We ran DFT-r2SCAN on BaCd2Sb2 [No. 164] and found that its volume per atom is 32.8 Å3/atom.

We ran DFT-r2SCAN on Pb2InSbO6 [R3] and found that its volume per atom is 13.8 Å3/atom.

We ran HSE06+D3 on MgTe [No. 129] and found that its theoretical E_g^dir is 1.82 eV, its ρ is 4.64 g cm⁻³ and its formation energy with respect to competing phases is 131 meV/atom. Experiment gives MgTe (F-43m) a band gap of 3.5 eV (quoted in the Experimental column of Table 1). Experiment gives MgTe (hexagonal, P63mc) a density of 3.86 g/cm³.

When Hg2TaOF4 [No. 2] is calculated with r2SCAN+rVV10, the formation enthalpy is -2.49 eV atom⁻¹.